Computed values

HSE06 gives In2Ga4As5Sb (P3m1) (remark: doubtful: the step to a band edge, which was taken from another method's bands, may not hold here) a calculated bandgap energy of 0.00 eV. PBE+D3(BJ) predicts that MgI2 (R-3m) has a calculated bandgap energy of 3.26 eV. SCAN predicts that CSi2O6 (C222, No. 21) has a calculated bandgap energy of 6.33 eV. PBEsol predicts that Cs2WTlF6 (Fm-3m, No. 225) (lattice parameters set to Rb2WTlF6 values) has a calculated bandgap energy of 0.00 eV. PBE gives Sr2AgGaO4 (P4/mmm, No. 123) (+1.5% shear deformation between [110] and [001]) a calculated bandgap energy of 1.38 eV. HSE06@PBE predicts that Sr3SSe2 (P-6m2, No. 187) (lattice parameters set to Ca3SSe2 values) has a calculated bandgap energy of 2.88 eV. vdW-DF predicts that TlInS3 (R3m, No. 160) (remark: doubtful: the gap is so narrow that the bands may be crossed or inverted) has a calculated bandgap energy of 0.11 eV. r²SCAN predicts that Pt2Mo-type VNi2 (Immm, No. 71) (uniaxially strained by -2% along [100]) has a calculated bandgap energy of 0.00 eV. PBE predicts that TiMnPb2Si2 (C2/m, No. 12) has a calculated bandgap energy of 0.00 eV. PBEsol gives MnNiZn2Te4 (Pmm2, No. 25) (biaxial ε∥ = +2%, (001) plane) (remark: doubtful) a calculated bandgap energy of 0.00 eV. HSE06@PBE predicts that BaSrHfZrO6 (F-43m, No. 216) has a calculated bandgap energy of 5.22 eV. HSE06@PBE predicts that MgCd2ZnO4 (Cm) (at 5 GPa) has a calculated bandgap energy of 1.88 eV. HSE06@PBE gives Ga6AlAs6Sb (Cm, No. 8) a calculated bandgap energy of 1.00 eV. HSE06@PBE gives Li2NbBiO6 (R3) a calculated bandgap energy of 2.79 eV. WC predicts that PtZnO2 (P4/nmm, No. 129) (biaxial ε∥ = -2.25%, (001) plane) has a calculated bandgap energy of 0.96 eV. Measurements on unstrained ZrO2 (P21/c) find a band gap of 5.5 eV. HSE06@PBE predicts that m-ZrO2 (biaxial ε∥ = -1.5%, (001) plane) has a calculated bandgap energy of 5.65 eV. PBE gives Mg2InGaAl2O8 (Pm, No. 6) a calculated bandgap energy of 2.63 eV. In the lab, SiC (P63mc) shows a band gap of 2.86 eV (6H, 300 K). WC predicts that 6H-SiC (P63mc, No. 186) (initially P63mc, polymorph 1) has a calculated bandgap energy of 1.93 eV. r²SCAN predicts that Cs6Se2ICl (P-6m2) has a calculated bandgap energy of 2.10 eV. Experiment gives MgZn3O4 (alloy, P63mc) a band gap of 3.83 eV (film, optical absorption). HSE06@PBE predicts that MgZn3O4 (Pmm2, No. 25) (biaxial ε∥ = -2%, (001) plane) has a calculated bandgap energy of 3.00 eV. HSE06@PBE predicts that Cd2ZnS2Se (P3m1, No. 156) has a calculated bandgap energy of 1.43 eV. HSE06 gives LaYSc2O6 (Pm, No. 6) a calculated bandgap energy of 4.73 eV. rSCAN predicts that Nb2Mo (P-3m1, No. 164) has a calculated bandgap energy of 0.00 eV. r²SCANh gives In2Ga3AlN6 (P3m1, No. 156) a calculated bandgap energy of 1.47 eV. Experimentally, ZnGa2Te4 (I-4) has a band gap of 1.35 eV (defect chalcopyrite, 298 K, structure uncertain). PBEsol gives defect chalcopyrite ZnGa2Te4 a calculated bandgap energy of 0.93 eV. HSE06@PBE predicts that GaAlSb2 (P3m1, No. 156) has a calculated bandgap energy of 0.84 eV. PBE predicts that TaNb3As2Bi2 (Cm, No. 8) (-4.5% (010) biaxial strain, out-of-plane dimension fixed) has a calculated bandgap energy of 0.00 eV. Measurements on SnSSe (alloy, P-3m1) find a band gap of 1.59 eV (nanostructure, diffuse reflectance). GW (G0W0 from LDA) predicts that Janus SnSSe (biaxial ε∥ = +0.75%, (0001) plane) has a calculated bandgap energy of 1.17 eV. Experimentally, unstrained AgCl (Fm-3m) has a band gap of 3.25 eV (4.2 K, optical absorption). GW (G0W0 from PBE) predicts that rock-salt AgCl (biaxial ε∥ = -3%, (110) plane) has a calculated bandgap energy of 1.96 eV. PBEsol gives ReSTe (P63mc, No. 186) a calculated bandgap energy of 0.00 eV. HSE06@PBE gives In2GaAlO6 (Cm, No. 8) (uniaxial [010] strain of -3%, laterally clamped) a calculated bandgap energy of 3.10 eV. r²SCAN predicts that a 2D slab of PtSe2 has a calculated bandgap energy of 1.56 eV.